With r²SCAN, we obtain for a (11-20) slab of TeZn [P6₄22] (film 9.2 angstroms in thickness) a calculated Eg (direct) of 0.909 eV. Measurements on bulk TeZn (F-43m) find a band gap of 2.39 eV (2 K).
With PBEsol, we obtain for AgHgIS [P2₁2₁2₁] a calculated Eg (direct) of 1.259 eV.
With N12, we obtain for a (11-20) slab of Ca₂RaSb₂ [P-3m1] (film 10.3 angstroms in thickness) a calculated Eg (direct) of 1.267 eV.
Calculations on GeSSe₃Sn [P2₁/m] with HSE06+D3 yield a calculated Eg (direct) of 1.049 eV.
Calculations on a (10-10) film of MgSc2SnO6 (about 9 Å thick (on the ordered crystal's own axes), with In for the outermost Sc) with HSE06 yield a calculated Eg (direct) of 2.257 eV.
With HISS, we obtain for the (010) surface of BaCaC2O6 [P21/m] (10.4 Å film) a calculated Eg (direct) of 6.521 eV.
Calculations on a (001) slab of AgNO₃ [P2₁2₁2] (film 15.3 angstroms in thickness) with r2SCAN+SOC yield a calculated Eg (direct) of 2.498 eV.
With HSE06, we obtain for the (001) surface of ScInZnSe3 [P21/m] (9.7 Å film) a calculated Eg (direct) of 2.232 eV.
Calculations on Bi₂Cl₉Cs₃ [P321] with N12-SX yield a calculated Eg (direct) of 4.000 eV. Measurements on Bi2Cl9Cs3 (Pnma) find a smallest direct gap of 4.42 eV (295 K, continuum onset).
Calculations on a (010) film of MgCdS2 (about 13 Å thick, with Zn for the outermost Mg) with HSE06 yield a calculated Eg (direct) of 1.204 eV.
Calculations on a two-dimensional crystal of O₆Sb₂U [C2/m] (number of layers: 2) with r2SCAN+D3(BJ) yield a calculated Eg (direct) of 1.864 eV.
With HSE06+D3, we obtain for SSe₃SnZr [Pm] a calculated Eg (direct) of 1.680 eV.
With HSE06, we obtain for CdCu₂GeS₄ [I-42m] a calculated Eg (direct) of 1.639 eV. As measured, CdCu2GeS4 (orthorhombic, Pmn21) has a band gap of 2.05 eV.
Calculations on a (001) slab of BiIn₂Te [Cmcm] (film 12.3 angstroms in thickness) with HSEsol+SOC (remark: doubtful: the gap is so narrow that the bands may be crossed or inverted) yield a calculated Eg (direct) of 0.249 eV.
Calculations on a (11-20) slab of Bi₂Li₄Sr [R-3m] (film 9.5 angstroms in thickness) with r2SCAN+rVV10 yield a calculated Eg (direct) of 1.063 eV.
With HSE12, we obtain for Se₂TeY₂ [Immm] a calculated Eg (direct) of 2.902 eV.
With r²SCAN, we obtain for the (110) surface of GaNbO4 [I41md] (9.3 Å film) a calculated Eg (direct) of 3.001 eV.
Calculations on GeO [Imm2] with HSE06 yield a calculated Eg (direct) of 3.331 eV and a directionally averaged hole effective mass (harmonic mean) of 1.337 m0.
Calculations on the (110) surface of Si4C3Ge [Pmc21] (8.6 Å film) with EV93 yield a calculated Eg (direct) of 1.246 eV.
Calculations on F₆PbPd [R-3m] with r²SCAN yield a calculated Eg (direct) of 2.247 eV.
With PBEsol, we obtain for a (001) slab of Rb₂Se₅V [C2] (film 9.8 angstroms in thickness) (remark: not the ground state) a calculated Eg (direct) of 0.307 eV.
Calculations on a (11-20) slab of AcSe₂Tl [R-3m] (film 6.8 angstroms in thickness) with HSE06 yield a calculated Eg (direct) of 1.488 eV.
Calculations on a two-dimensional crystal of STeW [Imm2] (1 layer thick) with HSE06+D3(BJ) yield a calculated Eg (direct) of 1.692 eV and a directionally averaged hole effective mass (harmonic mean) of 0.393 m0.
Calculations on Pb4CdSTe4 [R-3m] with HSE12 yield a calculated Eg (direct) of 1.231 eV and a directionally averaged hole effective mass (harmonic mean) of 0.251 m0.
With PBEsol, we obtain for a (100) slab of F₄La₂S₂Sr [I4/mmm] (film 8.0 angstroms in thickness) a calculated Eg (direct) of 2.490 eV.
With HSE06, we obtain for CO₃Sr [P2₁/m] a calculated Eg (direct) of 6.652 eV.
Calculations on a (110) slab of CsHgSe₃Y [Cmcm] (film 4.1 angstroms in thickness) with HSE06 yield a calculated Eg (direct) of 2.808 eV. Experimentally, bulk CsHgSe3Y (orthorhombic, Cmcm) has a band gap of 2.54 eV (single crystal, (001) face, measured on (001) crystal face).
Calculations on a (110) slab of Cu₂HgS₄Sn [Pmn2₁] (film 10.1 angstroms in thickness) with sX-LDA yield a calculated Eg (direct) of 1.415 eV. Experimentally, bulk Cu2HgS4Sn (I-42m) has an optical gap of 0.9 eV (at an unstated temperature).
With HISS, we obtain for a (100) slab of ClLaSe [Pnma] (film 18.8 angstroms in thickness) a calculated Eg (direct) of 2.436 eV.
With HSEsol, we obtain for LiCdBO3 [P-1] a calculated Eg (direct) of 4.182 eV.
With HSE03, we obtain for the (010) surface of CaLaCuTe3 [P21/m] (4.3 Å film) a calculated Eg (direct) of 2.433 eV.
Calculations on a (010) slab of Al₂Ga₃P₂Sb₃ [Cm] (film 8.3 angstroms in thickness) with N12-SX yield a calculated Eg (direct) of 1.598 eV.